DFT results

Compound, Symmetry, System, observed, Theory, Remark, E_form [eV per atom]
Rh2Cu3Ni3, Pmmn, 2 + 2 superlattice, -, PBEsol, -, 0.07
monoclinic ZrNb2MoS8, Cm, -, -, r²SCAN+D3(BJ), -, -1.26
tetragonal La2Lu2SiGeO, P4/mmm, 2 + 2 superlattice, -, HSE06, -, -1.48
YNi2SiGe, Pma2, 2 + 2 superlattice, -, HSE06, -, -0.82
ZnGaPO, Pmc21, -, -, HSE06, doubtful: it includes the strain energy of another functional's geometry, -0.82
rhombohedral PtAuAg2, R-3m, 2 + 2 superlattice, -, r2SCAN, -, -0.06
monoclinic Mg3Cd3Se2Te4, Cm, -, -, HSE06, -, -0.90
cubic YLa3O, Pm-3m, -, -, r²SCAN+D3(BJ)-ATM, -, -1.25
rhombohedral LaPrCu2O6, R-3, 2 + 2 superlattice, -, PBEsol, -, -2.12
ZnCd5Se2Te4, P3m1, -, -, MS2, doubtful: it includes the strain energy of another functional's geometry, -0.44
ScInAl2Sb4, P3m1, 2 + 2 superlattice, -, SevenNet-0 (machine-learned potential), -, -0.22
orthorhombic Co2PtCu3, Amm2, -, -, PBEsol, -, 0.07
cubic dichromium phosphide, Fm-3m, -, -, LDA, doubtful, -0.06
cubic HfPdNiAl, F-43m, -, -, PBEsol, -, -0.72
orthorhombic CoZnSn, Amm2, -, -, rMS-RPBEl, doubtful: it includes the strain energy of another functional's geometry, -0.05
SiGeS4, P21, -, -, vdW-DF-C09, doubtful: it includes the strain energy of another functional's geometry, -0.66
zircon-type hafnium silicate, -, -, "formation enthalpy -2050 kJ/mol, or -3.542 eV/atom (powder, 298 K, drop solution calorimetry)", MACE-MPA-0 (machine-learned potential), -, -3.37
tetragonal Cu6InSn, P4/mmm, 1 + 1 superlattice, -, PET-OMAD-S (machine-learned potential), -, 0.01
orthorhombic Ni2AlB2, Cmmm, -, -, PBEsol, -, -0.27
rhombohedral ZrTl3Cd3, R-3m, 1 + 1 superlattice, -, PET-MAD-S 1.6 (machine-learned potential), -, 0.00
tetragonal Mg4Ru2CuAg, P4/mmm, 1 + 1 superlattice, -, rMS-RPBEl, doubtful: it includes the strain energy of another functional's geometry, 0.01
tetragonal Hf4MnFe3, P4/mmm, -, -, PBEsol, -, -0.30
rhombohedral BaSrPb2Br2, R3m, 1 + 1 superlattice, -, HSE06, doubtful: it includes the strain energy of another functional's geometry, -1.40
Ti4SnSb, P-3m1, 2 + 2 superlattice, -, AM05, doubtful: it includes the strain energy of another functional's geometry, -0.41
Ca2SiGeO6, Fm-3m, 1 + 1 superlattice, -, AM05, doubtful: it includes the strain energy of another functional's geometry, -2.57
hexagonal Hf2Ru2SiGe, P-6m2, 1 + 1 superlattice, -, PBEsol, -, -0.65
tetragonal Pd2B, I4/mcm, -, -, PBEsol, -, -0.15
orthorhombic Ta5V5Cu2, Pmmm, 1 + 1 superlattice, -, PBEsol, -, 0.13
3R-copper gallium oxide, -, -, -, RPA@r²SCAN, -, -1.58
orthorhombic LaCeAu2Sb2Bi2, Pmm2, 1 + 1 superlattice, -, r2SCAN, doubtful: it includes the strain energy of another functional's geometry, -0.74
tetragonal La2ZrTiGe2, P-4m2, -, -, r2SCAN, -, -0.71
tetragonal NbW2Al, P4/mmm, -, -, PET-MAD-S 1.6 (machine-learned potential), -, 0.05